Computed values

| crystal | symmetry | method | Reuss bulk modulus at 300 K by a learned potential [GPa] | experimental value |
|---|---|---|---|---|
| cubic In5ZnO8 | F-43m, No. 216 | a learned potential, Reuss's bound at 300 K, on a structure that the potential relaxed and DFT didn't | 152.4 | - |
| orthorhombic Ga9Rh2Sc3 | Immm, No. 71 | a learned potential, Reuss's bound at 300 K, on a structure that the potential relaxed and DFT didn't | 106.8 | - |
| monoclinic Sc3SbSe2 | C2/c, No. 15 | a learned potential, Reuss's bound at 300 K, on a structure that the potential relaxed and DFT didn't | 80.1 | - |
| rhombohedral Al2O3 | R-3c, No. 167 | a learned potential, Reuss's bound at 300 K, on a structure that the potential relaxed and DFT didn't | 254.2 | bulk modulus 255 GPa |